With DFT-LDA, we obtain for CuAlF2Cl2 (P4mm, No. 99) a theoretical smallest valence-to-conduction band gap at the same k-point of 0.975 eV.

With HSE06 hybrid DFT, we obtain for a two-dimensional structure of Mo2S2SeTe a theoretical smallest valence-to-conduction band gap at the same k-point of 1.903 eV.

With PBE0@PBE, we obtain for HfNBr (Pmmn) (at 8 GPa) a theoretical smallest valence-to-conduction band gap at the same k-point of 3.936 eV.

Calculations on Pb2HfZrO6 (Pmm2, No. 25) (on the lattice of Pb2HfTiO6) with HSE06 hybrid DFT yield a theoretical smallest valence-to-conduction band gap at the same k-point of 3.780 eV.

Calculations on defect chalcopyrite HgGa2Se4 (I-4) (-1.5% uniaxial strain along [001]) with HSE06@PBE yield a theoretical smallest valence-to-conduction band gap at the same k-point of 1.805 eV. Measurements on unstrained HgGa2Se4 (thiogallate, I-4) find a smallest direct gap of 1.95 eV (300 K, optical).

Calculations on a two-dimensional structure of molybdic oxide (MoO3) with GLLB-SC yield a theoretical smallest valence-to-conduction band gap at the same k-point of 4.074 eV.

With DFT-LDA, we obtain for Sc2AlN3 (I-4m2, No. 119) a theoretical smallest valence-to-conduction band gap at the same k-point of 2.290 eV.

With HSE06 hybrid DFT, we obtain for BiCuSeO (P4/nmm, No. 129) (at 7.5 GPa) a theoretical smallest valence-to-conduction band gap at the same k-point of 1.607 eV.

With HSE06@PBE, we obtain for WMoS2Se2 (P3m1, No. 156) (-0.5% biaxial strain in the (0001) plane) a theoretical smallest valence-to-conduction band gap at the same k-point of 2.193 eV. Measurements on WMoS2Se2 (alloy, P63/mmc) find an optical gap of 1.74 eV (nanostructure, UV-Vis absorbance).

Calculations on InGaAl4N6 (Cm, No. 8) with PBE0@PBE yield a theoretical smallest valence-to-conduction band gap at the same k-point of 4.003 eV.

Calculations on ScTlS2 (P63/mmc) (+1.2% biaxial strain in the (10-10) plane) with HSE06 hybrid DFT yield a theoretical smallest valence-to-conduction band gap at the same k-point of 2.768 eV.

Calculations on Ti2N2S (Cmc2_1, No. 36) (at 2 GPa) with HSE06 hybrid DFT yield a theoretical smallest valence-to-conduction band gap at the same k-point of 2.530 eV.

With PW91, we obtain for LaHfNO2 (I212121) a theoretical smallest valence-to-conduction band gap at the same k-point of 2.647 eV. As measured, LaHfNO2 (Pnma) has a band gap of 3.35 eV.

Calculations on Al4P3As (Pm, No. 6) (+1.5% biaxial strain in the (100) plane, other dimensions held) with HSE06@PBE yield a theoretical smallest valence-to-conduction band gap at the same k-point of 2.168 eV.

With r2SCAN+D3(BJ), we obtain for beta-K2CO3 (C2/c) a theoretical smallest valence-to-conduction band gap at the same k-point of 4.306 eV.

Calculations on La3NbO7 (Cmcm, No. 63) (-1.2% uniaxial strain along [100]) with HSE06@PBE yield a theoretical smallest valence-to-conduction band gap at the same k-point of 4.872 eV.

With DFT (PBEsol), we obtain for LaHO2 (P2_1/m, No. 11) (-4.5% biaxial strain in the (001) plane) a theoretical smallest valence-to-conduction band gap at the same k-point of 4.178 eV.

With HSE06@PBE, we obtain for InS (R3m) (on the lattice of InSe) a theoretical smallest valence-to-conduction band gap at the same k-point of 0.849 eV. As measured, unstrained InS (Pnnm) has a smallest direct gap of 2.44 eV (single crystal, 300 K, optical measurements).

With HSE06@PBE, we obtain for a sheet of AlNbAs2Br2 a theoretical smallest valence-to-conduction band gap at the same k-point of 1.433 eV.

With HSE06@PBE, we obtain for Zn4SeS3 (P-43m) a theoretical smallest valence-to-conduction band gap at the same k-point of 2.957 eV.

With DFT-LDA, we obtain for TiGe3O8 (Immm, No. 71) a theoretical smallest valence-to-conduction band gap at the same k-point of 1.489 eV.

With PBE0, we obtain for Pb4MgSnTe6 (P-3m1) (on the lattice of Pb4CdSnTe6) a theoretical smallest valence-to-conduction band gap at the same k-point of 1.589 eV.

Calculations on β-Ge3N4 (P63/m) (-0.5% biaxial strain in the (0001) plane) with LAK yield a theoretical smallest valence-to-conduction band gap at the same k-point of 2.680 eV.

Calculations on NaH (Fm-3m) (-0.5% biaxial strain in the (001) plane) with DFT (PBE) yield a theoretical smallest valence-to-conduction band gap at the same k-point of 4.682 eV.